First-principles data

hybrid DFT (HSE06) predicts that Pt$_3$Ag$_5$ (Cmmm) (shear strain of +6.75% between the [100] and [010] directions) has a computed E$_g$ of 0.0 eV.
In experiments on unstrained Bi2Te2S (R-3m), the band gap is 0.22 eV (polycrystal, from the Seebeck coefficient against temperature). M06-SX gives tetradymite (Bi2Te2S) (R-3m) (+2.25% shear strain between [1-100] and [0001]) a computed E$_g$ of 0.8 eV.